Simulation summary

According to DFT (PBE), 4H-SiC (P63mc) (started as P63mc (form 1)) has a computed smallest direct gap of 3.333 eV. When SiC (3C, F-43m) is measured, the smallest direct gap is 6.0 eV (298 K).

According to DFT (PBEsol), BaSe3 (P-421m) (+0.75% biaxial strain in the (001) plane) has a computed smallest direct gap of 1.022 eV. Measurements on unstrained BaSe3 (P-421m) find a smallest direct gap of 1.7 eV (powder, optical absorption edge).

According to HSEsol, sinoite (Si2N2O) (at 16 GPa) has a computed smallest direct gap of 7.725 eV.

At the PBE0@PBE level, ordered In0.5Ga0.5P (Cm) (+0.75% uniaxial strain along [100]) shows a computed smallest direct gap of 2.111 eV. Experiment gives unstrained In0.5Ga0.5P (alloy, F-43m) a band gap of 1.9 eV (298 K, direct, disordered, lattice-matched to GaAs, spectroscopic ellipsometry).

According to HSE06 hybrid DFT, a 2D sheet of CuCl has a computed smallest direct gap of 3.301 eV.

At the r2SCAN meta-GGA level, Sc3GaAlN5 (I4mm) (-0.75% biaxial strain in the (001) plane) shows a computed smallest direct gap of 0.734 eV.

At the HSE06@PBE level, ordered AlSe0.75S0.25 (P3m1) shows a computed smallest direct gap of 3.058 eV.

According to PBE0, ordered CdSe0.5Te0.5 (P3m1) has a computed smallest direct gap of 1.567 eV.

According to HSE06@PBE, alpha-Si3N4 (P31c) (+3% biaxial strain in the (0001) plane) has a computed smallest direct gap of 5.506 eV. Experiment gives unstrained Si3N4 (P31c) an optical gap of 5.6 eV (powder, diffuse reflectance edge).

According to HSE06@PBE, cubic Bi2Sn2O7 (at 1.5 GPa) has a computed smallest direct gap of 4.140 eV.

At the HSE06 hybrid DFT level, In2AlP3 (I-4m2) shows a computed smallest direct gap of 1.973 eV.

At the DFT (PBE) level, CuBr (P63mc) (on the lattice of CuCl) shows a computed smallest direct gap of 0.651 eV. Measurements on unstrained CuBr (zinc blende, F-43m) find a band gap of 3.07 eV (0 K, direct).

According to HSE06 hybrid DFT, a 2D sheet of GaTe (+2.4% biaxial strain in its plane) has a computed smallest direct gap of 1.869 eV.

At the HSE06@PBE level, Li8SrCaB4O12 (P2/m) shows a computed smallest direct gap of 6.259 eV.

According to PBEsol+D3, a sheet of GeSnI4 (-0.75% biaxial strain in its plane) has a computed smallest direct gap of 2.379 eV.

According to DFT (PBE), Pb3Zr2Se7 (I4/mmm) (on the lattice of Pb3Zr2Te7) has a computed smallest direct gap of 0.527 eV.